Computed values

Formula, Symmetry, System, Theory, Remark, Volume [Å³/atom], experiment
hexagonal MoCu2, "P6/mmm, No. 191", -, GGA-PBEsol, -, 12.6, -
monoclinic CuHg2GaTe3S, "Cm, No. 8", -, PET-OMat-S (machine-learned potential), -, 29.7, -
trigonal Pt9Al2Ga, "P-3m1, No. 164", -, r²SCAN, -, 14.8, -
hexagonal W3Mo2C5, "P-6m2, No. 187", -, HSE, -, 10.2, -
MoSnS4, I-4, -, r²SCAN, doubtful: two programs disagree under PBEsol, 28.9, -
CrB-type YSi, -, -1.5% uniaxial strain along [010], optPBE-vdW, -, 21.6, -
rhombohedral C5P4, "R3c, No. 161", at 1 GPa, rVV10, -, 19.3, -
herzenbergite (SnS), -, at 3 GPa, DFT-LDA, -, 21.4, SnS (Pnma) at ambient pressure: volume 24.19 Å³/atom (diffraction)
trigonal CsLiGeF6, "P312, No. 149", -, HISS, -, 16.9, -
tetragonal AgGa3As2Se2, "P-4m2, No. 115", -, GGA-PBEsol, -, 23.6, -
ScBi2SbSe2Te4, Pm, -, SevenNet-0+D3(BJ) (machine-learned potential), -, 30.1, -
Al3InO4, Amm2, -, HSE, -, 14.0, -
tetragonal Rb2In2PbSn, "P4mm, No. 99", -, GGA-PBEsol, -, 35.6, -
rhombohedral MgCaS2, "R-3m, No. 166", -, MACE-MPA-0 (machine-learned potential), -, 20.5, -
tetragonal BaSnN2, "I-42d, No. 122", -, mBEEF, -, 18.8, -
trigonal TiGe2O6, "P-31m, No. 162", -, WC, -, 9.8, -